Computed values

At the DFT (PBEsol) level, As$_\text{Ge}$ (next to 3 Ge and 1 Si) in Ge$_2$Si (P3m1, no. 156) (under +4.5% of biaxial strain in the (0001) plane ({111} on the underlying cubic axes), 25% As) shows an a of 4.138 angstrom, a c-axis length of 9.277 angstrom, an average distance from the impurity site to the 4 nearest atoms of 2.473 angstrom and an atomic volume change ΔΩ/Ω$_0$ of -2.503 %.
According to DFT (r2SCAN), a 2D sheet of GaIn$_3$Se$_3$Te has an a of 4.053 angstrom, a cell parameter along the b axis of 7.007 angstrom, an average nearest-neighbor distance ⟨d$_{NN}$⟩ of 2.604 angstrom, a thickness d from the bottommost to the topmost atom of 5.353 angstrom and an average distance between Te and its 3 nearest neighbours of 2.727 angstrom.
According to DFT (PBEsol), a (110) slab of ScAg (about 7 Å thick) has an a of 3.385 angstrom, a cell parameter along the b axis of 4.787 angstrom, an average nearest-neighbor distance ⟨d$_{NN}$⟩ of 2.858 angstrom and a thickness d from the bottommost to the topmost atom of 4.760 angstrom.
At the PBE+D3(BJ) level, TiZrSe$_4$ (P2/m, no. 10) shows an a of 5.930 angstrom, a cell parameter along the b axis of 3.613 angstrom, a c-axis length of 6.265 angstrom, a D$_{calc}$ of 5.629 g/cm³, an average nearest-neighbor distance ⟨d$_{NN}$⟩ of 2.585 angstrom and a lattice parameter β (conventional cell) of 90.07 degrees.
According to DFT (PBEsol), a (10$\bar{1}$0) slab of NbN (about 10 Å thick) has an a of 2.958 angstrom, a cell parameter along the b axis of 5.504 angstrom, an average nearest-neighbor distance ⟨d$_{NN}$⟩ of 2.150 angstrom and a thickness d from the bottommost to the topmost atom of 9.010 angstrom.
At the DFT (PBEsol) level, Pb$_\text{Al}$ (site 3 of 3) in Al$_3$InO$_6$ (R3, no. 146) (1 in 12) shows an a of 5.061 angstrom, a c-axis length of 13.51 angstrom, an average distance from the impurity site to the 6 nearest atoms of 2.250 angstrom and an atomic volume change ΔΩ/Ω$_0$ of 5.390 %.
According to DFT (PBEsol), C$_\text{N}$ (next to 1 Si) in ZnSiN$_2$ (P3m1, no. 156) (1 in 18) has an a of 3.038 angstrom, a c-axis length of 5.234 angstrom, an average nearest-neighbor distance at the doped site of 1.733 angstrom and an atomic volume change ΔΩ/Ω$_0$ of 0.337 %.
According to DFT (r2SCAN), Ti$_\text{Sc}$ in PtSc$_2$Li (Fm$\bar{3}$m, no. 225) (1 in 16) has an a of 6.568 angstrom, an average distance from the impurity site to the 8 nearest atoms of 2.772 angstrom and an atomic volume change ΔΩ/Ω$_0$ of -0.901 %.
At the rVV10 level, Sb$_\text{Ta}$ in WTaO$_4$ (P$\bar{6}$m2, no. 187) (1 in 4) shows an a of 2.972 angstrom, a c-axis length of 9.807 angstrom, an average distance from the impurity site to the 6 nearest atoms of 2.318 angstrom and an atomic volume change ΔΩ/Ω$_0$ of 2.868 %.
According to DFT (PBEsol), CoVSi (I$\bar{4}$m2, no. 119) (under -1% of biaxial strain in the (001) plane (on the ordered crystal's own axes)) has an a of 3.753 angstrom and a c-axis length of 5.406 angstrom.
At the DFT (PBEsol) level, chalcopyrite CaGeN$_2$ shows an a of 5.416 angstrom and a c-axis length of 7.096 angstrom. Experiment gives it a = 5.426, c = 7.154 Å (chalcopyrite).
According to DFT (r2SCAN), KSbS$_2$ (C2/c, no. 15) has an a of 8.857 angstrom, a cell parameter along the b axis of 9.195 angstrom, a c-axis length of 6.898 angstrom, a D$_{calc}$ of 3.134 g/cm³, an average nearest-neighbor distance ⟨d$_{NN}$⟩ of 2.637 angstrom and a lattice parameter β (conventional cell) of 121.9 degrees. In experiments on KSbS2 (C2/c), a = 8.75, b = 8.98, c = 6.84 Å (on the paper's own axes) and the density is 3.19 g/cm³ (direct density measurement).
According to DFT (r2SCAN), Si$_2$GeSn (P$\bar{4}$m2, no. 115) has an a of 4.080 angstrom and a c-axis length of 5.806 angstrom.
According to DFT (PBEsol), CoIrSi$_4$ (R$\bar{3}$m, no. 166) has an a of 3.853 angstrom and a c-axis length of 19.39 angstrom.
At the DFT (PBEsol) level, La$_2$SbBi (R$\bar{3}$m, no. 166) shows an a of 4.597 angstrom and a c-axis length of 22.52 angstrom.
According to DFT (PBEsol), CoAl (R-3m) has an a of 2.678 angstrom and a c-axis length of 11.54 angstrom.